First-principles data

Q: What does r2SCAN+rVV10 give for ZrHf2S4Se2 in No. 156 ((0001) in-plane biaxial strain of +0.5%)?
A: The calculated E_gap is 0.79 eV.

Q: What does LDA give for TiSnS3Se in P3m1?
A: The C44 is 13.10 GPa.

As measured, unstrained VC (Fm-3m) has a volume of 9.14 Å³/atom (diffraction).
Q: What does PET-MAD-S 1.6 (machine-learned potential) give for rock-salt VC in Fm-3m (-0.8% biaxial strain in the (001) plane)?
A: The volume per atom is 8.8 Å³/atom.

Task: estimate the WC result for Ga5AsSb4 in R3m.
Answer: volume per atom 28.0 Å³/atom

As measured, BaSnO3 (Pm-3m) has a shear modulus of 99.9 GPa (cubic, ceramic, 298 K, about 95% dense), a Young's modulus of 244 GPa (cubic, ceramic), a Poisson's ratio of 0.221 (polycrystal, 95% dense, ultrasonic pulse-echo), a longitudinal speed of sound of 6150 m/s (cubic, single crystal, 298 K, flux-grown) and a transverse speed of sound of 3.814 km/s (polycrystal, 95% dense, ultrasonic pulse-echo).
Q: What does GGA-PBE give for cubic BaSnO3 in No. 221?
A: The Hill shear modulus is 88.81 GPa, the E_VRH is 217.9 GPa, the Poisson's ratio from the Hill-averaged bulk and shear moduli is 0.227, the longitudinal acoustic velocity (polycrystalline average) is 6.050 km/s and the polycrystalline shear wave velocity is 3.595 km/s.

Q: What does GGA-PBE give for YGdV2O6 in No. 123 (with the lattice vectors of LaGdV2O6) (remark: doubtful)?
A: The net spin moment is 0.73 μB/atom.

Task: estimate the GGA-PBE result for SrInGe in No. 62.
Answer: volume per atom 28.4 Å³/atom

Q: What does LDA give for YGaN2 in No. 156?
A: The volume per atom is 14.3 Å³/atom.

Task: estimate the GFN1-xTB (tight binding) result for ordered Si2.5Ge0.5N4 in No. 9 (+6.75% [001]/[010] shear strain).
Answer: reciprocal of the direction-averaged inverse hole effective mass 2.455 mₑ, strain energy 13.48 meV/atom and shear stress τ 5.484 GPa

Task: estimate the GGA-PBE result for Mg2Ga2O5 in No. 11.
Answer: calculated direct band gap 2.578 eV

Task: estimate the SevenNet-0 (machine-learned potential) result for Y3AlO6 in No. 146.
Answer: Hill shear modulus 64.85 GPa, E_VRH 168.7 GPa, C11 268.8 GPa, C12 134.1 GPa, C13 87.21 GPa and C33 168.3 GPa

Task: estimate the rVV10 result for Pt3S4Se2 in P-3m1 (+1.5% biaxial strain in the (0001) plane).
Answer: (0001) out-of-plane strain -2.514 %